K2HgIn2O5 (P-1)
functional: r2SCAN meta-GGA
mean atomic volume: 15 Å^3/atom

PbFCl-type SrBrF
functional: PBE0
mean atomic volume: 22 Å^3/atom

HgO (P63/mcm, hexagonal)
functional: r²SCAN+rVV10
mean atomic volume: 20 Å^3/atom
experiment: HgO (Imm2): volume 16.13 Å³/atom (diffraction)

VTiMnMgO6 (P1, triclinic)
functional: r2SCAN meta-GGA
mean atomic volume: 10 Å^3/atom

Re2Hg3O8 (P-1, triclinic), no spin
functional: r²SCAN+rVV10
mean atomic volume: 17 Å^3/atom

Al3Fe (P42/mnm, tetragonal)
functional: DFT (PBE)
mean atomic volume: 16 Å^3/atom

CsBaF3 (R3c)
functional: r²SCAN0
mean atomic volume: 25 Å^3/atom

MnLaPN (P4/nmm, tetragonal)
functional: r2SCAN meta-GGA
mean atomic volume: 15 Å^3/atom

NaAlSiS4 (I-4)
functional: HSE06 hybrid DFT
mean atomic volume: 23 Å^3/atom

Ti6Ca6GeF40 (P1, triclinic)
functional: r²SCAN+U
mean atomic volume: 16 Å^3/atom

LSO (Lu2SiO5)
functional: r2SCAN meta-GGA
mean atomic volume: 13 Å^3/atom
experiment: volume 12.84 Å³/atom (293 K, diffraction)

ScAgSe2 (P-3m1, trigonal)
functional: HSE06 hybrid DFT
mean atomic volume: 22 Å^3/atom

CaLuPd6Ge (R3m)
functional: DFT (PBEsol)
mean atomic volume: 17 Å^3/atom

MnCuTe2 (Pna21, orthorhombic)
functional: r2SCAN meta-GGA
mean atomic volume: 28 Å^3/atom

TiCsBr3 (P63/mmc, hexagonal)
functional: r²SCAN+U+rVV10
mean atomic volume: 32 Å^3/atom
experiment: volume 32.27 Å³/atom (diffraction)

PdLa6I10 (P-3m1, trigonal)
functional: r²SCAN+rVV10
mean atomic volume: 39 Å^3/atom

LiWO2 (P-1)
functional: r2SCAN meta-GGA
mean atomic volume: 9 Å^3/atom

TlF3 (P63/m)
functional: HSE06 hybrid DFT
mean atomic volume: 13 Å^3/atom
experiment: TlF3 (Pnma): volume 12.25 Å³/atom (diffraction)

VCrCa2O6 (P21/c, monoclinic)
functional: DFT (PBE)
mean atomic volume: 11 Å^3/atom

AuCuNa2Br6 (P1, triclinic)
functional: r²SCAN+rVV10
mean atomic volume: 27 Å^3/atom

CdSeSO7 (P-1, triclinic)
functional: r2SCAN meta-GGA
mean atomic volume: 17 Å^3/atom

Bi3Rh (Im-3, cubic)
functional: DFT (PBE)
mean atomic volume: 29 Å^3/atom

Pt2Ca2Si (C2/c, monoclinic)
functional: r2SCAN meta-GGA
mean atomic volume: 21 Å^3/atom

Na2PbP4O12 (P4/nbm)
functional: r2SCAN meta-GGA
mean atomic volume: 13 Å^3/atom